Simulation summary

Fe2Co3Au3 (Pmmm) / PW91 / DOS within ~0.2 eV of EF 0.820 states/eV per atom / spin polarisation of the electronic states near the Fermi level -65.91 % / largest on-site spin moment 3.027 μB
spinel CoCr2O4 (Fd-3m) / PBEsol / ρ 5.403 g/cm³ / mean distance to the closest neighbouring atom 1.948 Å / a-axis length 8.232 Å / ⟨d⟩ from the Co site to its 4 NNs 1.939 Å; vs measured: density 5.14 g/cm³ (cubic), a = 8.335 Å (cubic spinel, ceramic, powder diffraction)
SrLa2P2Cl2 (Cc) / PET-MAD-S 1.6 (machine-learned potential) (remark: without LO-TO splitting) / highest Γ-point phonon frequency 297 cm-1
Ba2CuTe3 (P-6) / PET-OMAD-S (machine-learned potential) / volume 48 Å^3/atom
thortveitite-type magnesium pyroarsenate, [100] axis strained uniaxially by +2% / HSE06@PBE / theoretical VBM–CBM gap 4.9 eV
CrMoN2 (P63/mmc) / PBE / DOS within ~0.2 eV of EF 0.635 states/eV per atom
ordered Sn0.0625Ge0.0625Si0.875 (P-4m2) / LDA / heat of formation 0.0 eV per atom
Co3Pd (C2/m) / MEAM (force field) / volume 12 Å^3/atom
NbTi5C2N2 (C2), (001)-plane biaxial strain: -1% / r2SCAN / a-axis length 9.015 Å / cell length b 5.238 Å / c 5.773 Å / ρ 5.499 g/cm³ / mean distance to the closest neighbouring atom 2.090 Å / distance from nitrogen to the closest atom in its first coordination shell 2.080 Å
Ta2O5 (tantala) (Pmmn), (100)-plane biaxial strain: +1% / PBEsol / volume 14 Å^3/atom; vs measured: unstrained Ta2O5 (Pmmm): volume 12.73 Å³/atom (diffraction)
Sn3CdO4 (R3m), pressurized to 1 GPa / rev-vdW-DF2 / volume 18 Å^3/atom
Hf2TiC3 (P-3m1) / PBE / C33 461.6 GPa / C44 184.3 GPa / ħω_p (directional average) 3.555 eV / bare in-plane plasma frequency ωp,ab 3.512 eV / intraband plasma energy for polarisation parallel to the c axis 3.640 eV / orientationally averaged ρλ figure of merit 25.71 10⁻¹⁶ Ω m²
ordered Ge0.25Si0.75 (C2) / PBE / heat of formation 0.2 eV per atom
tetragonal zinc difluoride, [001] axis strained uniaxially by -1.5% / PET-OMat-S (machine-learned potential) / elastic strain energy 0.950 meV atom⁻¹ / uniaxial stress (+ tensile, − compressive) -1.676 GPa
Li4TiO4 (lithium orthotitanate) (Cmcm) / LDA (remark: doubtful) / hole effective mass (harmonic mean over directions) 2.342 m₀
CaAgAs (P63/mmc) / HSE06 / theoretical smallest direct gap 0.432 eV
WSe3 (tungsten triselenide) (C2/m) / PBEsol / average distance from the Se site to the atoms in its nearest-neighbour shell 2.472 Å
PdHfO3 (R-3), in the NiHfO3 lattice / PBE / theoretical VBM–CBM gap 0.0 eV
ordered Ge1.5Si1.5N4 (R-3m) / HSE06 / theoretical smallest direct gap 3.982 eV
Ga3Ge2 (P4/mbm) / PBE / DOS within ~0.2 eV of EF 0.480 states/eV per atom
TiTa3Co8 (P3m1) / MS2 / DOS within ~0.4 eV of EF 1.206 states/eV per atom
RhAl7 (Pmmm) / PBEsol / volume 15 Å^3/atom
Bi2SeTe2 (C2/m) / PBE+D3(BJ) (remark: doubtful: the gap is so narrow that the bands may be crossed or inverted) / theoretical VBM–CBM gap 0.1 eV; vs measured: Bi2SeTe2 (tetradymite, rhombohedral, R-3m): band gap 0.26 eV (powder, 300 K, diffuse reflectance FT-IR)
Au2SnBi (P-6m2) / MACE-MPA-0 (machine-learned potential) (remark: without LO-TO splitting) / highest Γ-point phonon frequency 134 cm-1
HfWCN (P3m1) / rSCAN / heat of formation -0.7 eV per atom
TaRuC2 (P4/mmm) / LDA / net spin moment 0.0 μB/atom
MoTeSe (R3m), +3% biaxial strain in the (0001) plane / PBE+D3(BJ) / strain component in the direction normal to (0001) -1.950 %
B5N2As3 (Imm2) / PET-OMat-S (machine-learned potential) / volume 10 Å^3/atom
Sn2GeTe3 (P-3m1), +1.8% shear, axes [1-100] and [11-20] / PBE / elastic strain energy 1.042 meV atom⁻¹ / shear stress 0.601 GPa
CaHf2W2S6 (P4/mmm), pressurized to 10 GPa / PBEsol / relative volume change -8.083 %
Pd2Pt3 (R-3m) / PBE / DOS within ~0.2 eV of EF 1.905 states/eV per atom
SiGe (Pmm2) / Tersoff (force field) (remark: without LO-TO splitting) / highest Γ-point phonon frequency 503 cm-1; vs measured: Si0.5Ge0.5 (diamond-type random alloy, Fd-3m): highest zone-centre phonon 490 cm⁻¹ (film, 300 K, Raman scattering)